Simulation summary

Formula & Symmetry & System & Functional & Remark & Result & expt. \\
\hline
MnPt4 intermetallic & I4/mmm, No. 139 & - & GGA-PBE & - & formation energy -0.18 eV per atom & - \\
ScGaZnO4 (scandium gallium zinc oxide) & R3m, No. 160 & - & GGA-PBEsol & - & volume 11.3 Å³ per atom & - \\
Zr3Ru2FeAs3 (zirconium ruthenium iron arsenide) & Ima2, No. 46 & - & GGA-PBE & - & magnetic moment 0.23 μB per atom & - \\
ordered Hf0.5Zr0.5O2 & Pc, No. 7 & (001) biaxial strain, ε = -1.6% & GGA-PBEsol & doubtful & electron effective mass 1.35 electron masses & - \\
Sn3SO6 & Cmcm, No. 63 & - & DFT-LDA & - & electron effective mass 0.72 electron masses & - \\
tantalum(V) oxide (Ta2O5) & Cmmm, No. 65 & (100)-plane biaxial strain: +2%, cell clamped out of plane & GGA-PBE & - & energy relative to the unstrained cell 18.11 meV/atom; mean in-plane stress, positive in tension 10.14 GPa & - \\
Pb3Se2Te & Immm, No. 71 & - & LAK & doubtful: it includes the strain energy of another functional's geometry & formation energy -0.57 eV per atom & - \\
SnZnO2 (tin zinc oxide) & P21/m, No. 11 & - & r²SCAN+rVV10 & - & hole mass (harmonic mean over directions) 1.287 m_e & - \\
rutile TaO2 & P42/mnm & - & GGA-PBE & - & density of states within about 0.2 eV of the Fermi level 0.425 states/eV per atom & - \\
TiWAl2 intermetallic & Pmmm, No. 47 & - & GGA-PBEsol & - & calculated band gap 0.00 eV & - \\
Ga4AsSb3 & Cm & - & r²SCAN & - & volume 27.3 Å³ per atom & - \\
zinc-blende BP & F-43m & +1.5% biaxial strain in the (001) plane & DFT-LDA & - & volume 11.6 Å³ per atom & unstrained BP (F-43m): volume = 11.68 Å³/atom (diffraction) \\
InAlO3 (indium aluminum oxide) & R32, No. 155 & (10-10) biaxial strain, ε = +2% & HSE06@PBE & - & calculated band gap 4.02 eV & - \\
ordered W0.25Mo0.75Te2 & Pm, No. 6 & external pressure of 8 GPa & PBE+D3(BJ) & - & density of states within about 0.4 eV of the Fermi level 0.340 states/eV per atom & - \\
CaC2-type barium dioxide & - & under uniaxial strain of +1% in the [100] direction & GGA-PBEsol & without LO-TO splitting & highest zone-center phonon 920 cm⁻¹ & unstrained BaO2 (I4/mmm): highest zone-centre phonon = 843 cm⁻¹ (powder, Raman) \\
NaScHf2O6 (sodium scandium hafnium oxide) & Amm2, No. 38 & - & r²SCAN & - & formation energy -3.41 eV per atom & - \\
YCd3 intermetallic & Fm-3m, No. 225 & - & GGA-PBEsol & - & calculated band gap 0.00 eV & - \\
Pt3NiAl4 intermetallic & R3, No. 146 & - & r²SCAN+rVV10 & doubtful: it includes the strain energy of another functional's geometry & formation energy -0.99 eV per atom & - \\
ordered Ge0.25Si0.75 & P-4m2, No. 115 & (100) biaxial strain, ε = +1.2% & r²SCAN & - & energy relative to the unstrained cell 3.881 meV/atom; mean in-plane stress, positive in tension 2.468 GPa & - \\
chalcopyrite CuInSe2 & I-42d & - & r²SCAN & - & density 5.679 g/cm³; mean distance to the nearest neighbour 2.473 Å; lattice constant a 5.805 Å; lattice constant c 11.67 Å; mean distance from the In site to its 4 nearest neighbours 2.621 Å & density = 5.77 g/cm³ (chalcopyrite), a = 5.784 Å (tetragonal) \\
ordered Hg0.5Zn0.5S & P63mc, No. 186 & with the lattice vectors of HgZnSe2 & GGA-PBEsol & - & mean distance to the nearest neighbour 2.485 Å; mean distance from the S site to its 4 nearest neighbours 2.554 Å & - \\
ordered Hf0.25Ti0.75O2 & Cm, No. 8 & (010)-plane biaxial strain: +2.4%, cell clamped out of plane & GGA-PBEsol & - & hole mass (harmonic mean over directions) 3.349 m_e; mean in-plane stress, positive in tension 9.105 GPa & - \\
SrCaMoWO8 & I-4, No. 82 & (001) biaxial strain, ε = +1% & GGA-PBE & - & energy relative to the unstrained cell 0.915 meV/atom; mean in-plane stress, positive in tension 1.217 GPa & - \\
Pt3Se4Te2 & - & 2D sheet, biaxial strain ε∥ = +2% & GGA-PBEsol & - & work function 4.87 eV & - \\